DFT-r2SCAN gives δ-potassium hexafluoroaluminate (remark: without LO-TO splitting) a highest zone-center phonon of 597 cm⁻¹.
DFT-r2SCAN gives potassium hexafluorogermanate (P-3m1, No. 164) (remark: without LO-TO splitting) a highest zone-center phonon of 611 cm⁻¹. Experimentally, K2GeF6 (P-3m1) has a highest zone-centre phonon of 630 cm⁻¹ (powder, Raman).